Computed values

CaMnF6 [P312, trigonal]
functional: PBEsol+U
remark: doubtful
hole mass (harmonic mean over directions): 3.443 m_e

ferroelectric orthorhombic ZrO2, (010) biaxial strain, ε = -3%
functional: HSE06
lattice constant a: 5.111 Å
lattice constant b: 5.167 Å
lattice constant c: 4.934 Å
density: 6.282 g/cm³
mean distance to the nearest neighbour: 2.066 Å
shortest distance from O to its first shell of neighbours: 2.043 Å
expt.: ZrO2 (Pca21): a = 5.26, b = 5.068, c = 5.077 Å (diffraction, on the paper's own axes); unstrained ZrO2 (phase not stated): density 5.76 g/cm³

TiGe [P4/mmm]
functional: HSE06
volume: 15.5 Å³/atom

Cu4Ge2TeSSe4 [Cm]
functional: r²SCAN+D3(BJ)
computed smallest direct gap: 0.205 eV

SiC [P3m1, trigonal]
functional: WC
energy relative to the P63mc structure: 1.09 meV/atom

ZnS [P3m1], -1% biaxial strain in the (10-10) plane
functional: GW (G₀W₀@r²SCAN)
remark: doubtful: the k-mesh, or the interpolation on it, may be too coarse
computed smallest direct gap: 3.571 eV
expt.: unstrained ZnS (β, F-43m): band gap 3.6 eV (0 K)

RuCoCuAl [P4mm], +2.25% shear strain between [001] and [110]
functional: PBEsol
density of states within about 0.2 eV of the Fermi level: 1.170 states/eV per atom
mean Fermi velocity: 2.587 10⁵ m/s
spin polarisation near the Fermi level: -38.61 %
largest spin moment on one atom: 1.062 μB
energy relative to the unstrained cell: 2.892 meV/atom
shear stress: 3.416 GPa

Ta2Ge [I4/mmm, tetragonal]
functional: HSE06
density of states within about 0.2 eV of the Fermi level: 0.294 states/eV per atom
mean Fermi velocity: 7.447 10⁵ m/s
shear modulus (Hill average): 103.3 GPa
Young's modulus (Hill average): 264.8 GPa
elastic constant C11: 313.5 GPa
elastic constant C12: 151.4 GPa

CsSbN2 [Fd-3m, cubic]
functional: MACE-MPA-0 (machine-learned potential)
volume: 22.6 Å³/atom

HgAsN [P3m1, trigonal]
functional: HSE06
remark: doubtful: it relaxed to a cell whose proportions differ from the given one's by over 8%
computed band gap: 0.00 eV

Cu2TeBr6 [R-3, rhombohedral]
functional: MACE-MPA-0+D3(BJ) (machine-learned potential)
energy of formation: -0.56 eV/atom

V2MoCrN4 [P-6m2]
functional: MACE-MPA-0 (machine-learned potential)
shear modulus (Hill average): 117.8 GPa
Young's modulus (Hill average): 310.2 GPa
elastic constant C11: 437.5 GPa
elastic constant C12: 188.9 GPa
elastic constant C13: 198.5 GPa
elastic constant C33: 486.1 GPa